Calculated properties

Sc5Bi4Te [No. 87]
functional: r2SCAN+D3(BJ)
electronic density of states near the Fermi level (within about 0.4 eV): 0.351 states/eV per atom

Sb2S2Se [No. 160]
functional: r2SCANh
calculated widest gap in the density of states around EF: 0.779 eV
calculated highest occupied to lowest unoccupied eigenvalue gap: 0.779 eV
experiment: Sb2S2Se (alloy, Pnma): band gap 1.42 eV (film, optical transmission)